Computed values

r2SCAN+D4+SOC predicts that InB₃N₃Sb (space group Cm, No. 8) (remark: doubtful: it includes the strain energy of another functional's geometry) has a ΔH_f of -0.81 eV atom⁻¹.
PBEsol gives WMg₄Te₃O₁₆ (space group C2, No. 5) a computed smallest valence-to-conduction band gap at the same k-point of 2.212 eV.
PET-OMat-S (machine-learned potential) predicts that AlPt₁₂Cr₃ (space group P4/mmm, No. 123) has a cell volume per atom of 15.0 Å³ per atom.
HSE06 predicts that GaWI₆ (space group F4̄3m, No. 216) has a cell volume per atom of 42.9 Å³ per atom.
r2SCAN gives ZnCrO₂ (space group R3̄m, No. 166) a cell volume per atom of 11.4 Å³ per atom.
HSE06 predicts that FeGe₂F₆ (space group P1̄, No. 2) (biaxially strained by -3% in the (001) plane, cell otherwise fixed) has a computed band-gap energy of 3.08 eV.
B3PW91 predicts that AlGaSTeSe (space group P1, No. 1) (under biaxial strain of -1% in the (100) plane) has a computed band-gap energy of 3.20 eV.
r2SCAN gives Co2B (space group P63/mmc) (on the lattice of Pt2B) an elastic modulus C44 of 25.52 GPa and a maximum site-projected spin moment of 1.601 μ_B. Experimentally, unstrained Co2B (I4/mcm) has an ordered moment of 0.764 μB (for Co, saturation magnetization).
SG4 gives VTlN₂ (space group Fd3̄m, No. 227) a cell volume per atom of 17.1 Å³ per atom.
SevenNet-l3i5 (machine-learned potential) predicts that Pb₅Sn₃O₈ (space group I4mm, No. 107) (remark: without LO-TO splitting) has a maximum zone-center phonon frequency (no LO-TO splitting) of 444 1/cm.
PET-OMat-S (machine-learned potential) predicts that InCu₄Ca (space group F4̄3m, No. 216) (biaxially strained by +3% in the (110) plane, cell otherwise fixed) has an E_strain of 15.37 meV atom⁻¹ and an average in-plane normal stress (+ tensile, − compressive) of 4.750 GPa.
r2SCAN gives ordered SnS₀.₂Te₀.₈ (space group Imm2, No. 44) a volumetric mass density of 5.979 g/cm3, an average distance from each atom to its closest neighbor of 2.970 Å, a cell length a of 4.404 Å, a length of lattice vector b of 31.30 Å, a unit-cell parameter c of 4.577 Å and an average distance from the Sn site to the atoms in its nearest-neighbour shell of 3.136 Å.
WC gives MnNaKH₆ (space group F4̄3m, No. 216) a cell volume per atom of 12.8 Å³ per atom.
BEEF-vdW gives HfSrP₂O₈ (space group P3̄m1, No. 164) a ΔH_f of -2.90 eV atom⁻¹.
MS1 predicts that CuAl₂ (space group P3̄m1, No. 164) has a density of electronic states g(E) within roughly 0.2 eV on either side of the Fermi level of 0.294 states/eV per atom.
PET-OMat-S (machine-learned potential) gives MoTi₃Si₄C₈ (space group R3m, No. 160) a cell volume per atom of 11.8 Å³ per atom.